Calculated properties

Compound, Space group, Theory, Mean atomic volume [Å^3/atom], lab value
I6 In1 K5, C2/m, r2SCAN+rVV10, 43, -
Ag3 Ge1 Sr4, Pmm2, r²SCAN, 31, -
F6 Ir1 Tl1, R-3m, r²SCAN, 16, -
MoCr5, Cmmm, r²SCAN, 13, -
Hf3 N1 Nb1, Pm-3m, r²SCAN, 18, -
Hf1 Nb1 Si1, I4/mmm, r²SCAN, 18, -
Si2 Te2 Zr5, Cmce, r²SCAN, 21, -
Sr2AgAu3Zn4, P-4m2, r²SCAN, 21, -
FeSb, Pmma, r2SCAN+rVV10, 20, -
C₈H₈BrNO₂, P2₁, r2SCAN+rVV10, 10, "volume = 10.97 Å³/atom (296 K, diffraction)"
Au3 Ga2 La2, Cmcm, r²SCAN, 23, -
Ge1 Sn3 Sr2 Zn4, P-4m2, r²SCAN, 23, -
Cu3 In1 Mg2, P6₃/mmc, r²SCAN, 16, -
Ge1 La1 Pt1, I4₁md, r²SCAN, 23, -
Ag1 Ca4 N2 Sn1, Amm2, r²SCAN, 21, -
As4 Ba10 O3, I4/mmm, r2SCAN+rVV10, 30, -
Bi2 La4 Se1 Sn1, P2/m, r2SCAN+rVV10, 34, -
SrLa3In4, P4/mmm, r²SCAN, 31, -
Hf8Zn2C3N3, P-3m1, r²SCAN, 14, -
B1 In1 Zr3, Pm-3m, r²SCAN, 20, -
Br4 Mn1 Rb2, P2₁/m, r2SCAN+U+rVV10, 35, -
Ca3MgGa2, P4/mmm, r²SCAN, 26, -
Fe2 Sc1 Ti1, P4/mmm, r²SCAN, 15, -
GeS, Amm2, r2SCAN+rVV10, 21, GeS (Pnma): volume = 20.54 Å³/atom (diffraction)
CaAg4Bi, F-43m, r²SCAN, 22, -
Ag8 Te1, I4/mmm, r²SCAN, 19, -
Ag4 Ba1 Ge1, Cmcm, r²SCAN, 24, -
H2 I1 Nd1, R-3m, r2SCAN+rVV10, 19, -
F6 Ga1 Rb2 W1, Fm-3m, r2SCAN+U, 18, -
Ca2 Ga6 Zn1, C2/m, r²SCAN, 20, -
Ba2 Zn3, Cmcm, r²SCAN, 32, -
Ba2Zn3InGe4, P-4m2, r²SCAN, 23, -